r²SCAN run on C54 TiSi₂ finished: electrical resistivity due to phonon scattering at 300 K in the direction of highest conductivity, calculated with r²SCAN = 10.35 μΩ·cm, r2SCAN electrical resistivity anisotropy ratio (max/min) = 1.13, phonon-limited resistivity at 77 K from the Ziman formula (r2SCAN) = 0.73 μΩ·cm, r2SCAN phonon-limited TCR at 300 K = 0.424 % per K, Drude relaxation time at 300 K (r2SCAN) = 15.5 fs, intraband plasma energy at the r2SCAN level = 5.32 eV; vs measured: plasma energy 4.2 eV (Drude fit to optical constants)
r2SCAN, from the Fermi surface run on praseodymium molybdenum carbide PrMoC₂ in Pnma, no. 62 finished: average unscreened plasma frequency = 2.72 eV
r²SCAN run on tetragonal SnO finished: largest principal effective mass of holes = 2.25 m0, energy separation to the next band at the valence band maximum = 3.00 eV, smallest splitting between the lowest and next conduction bands near the conduction band minimum = 0.00 eV, minimum VB1–VB2 splitting over states near the VBM = 3.00 eV, ⟨mh*⟩ parallel to the layers (r²SCAN) = 2.25 m0
r2SCAN+rVV10 run on NbO2Br in P4/nmm finished: smallest splitting between the lowest and next conduction bands near the conduction band minimum = 0.32 eV, minimum VB1–VB2 splitting over states near the VBM = 0.87 eV, average in-plane electron effective mass = 0.29 m0
r²SCAN run on AuGa4 in Ccce finished: spectral width of the hyperbolic region = 0.00 eV, chroma C* = 1, lightness L* = 92, a* value = -1, b* = 0.00, smallest eigenvalue of the plasma frequency tensor = 6.27 eV
GGA-PBEsol run on lanthanum technetium gallium boride LaTc₂Ga₂B in P4/mmm, no. 123 finished: atomic volume = 17 A^3/atom
r²SCAN run on AcSnO₂Br in I4mm, no. 107 finished: density ρ = 6.86 g/cm³, energy relative to competing phases = 100 meV/atom, cohesive energy = 5.21 eV per atom
HSE run on LiTe2Cl3 in C2/m finished: calculated Eg (direct) = 1.33 eV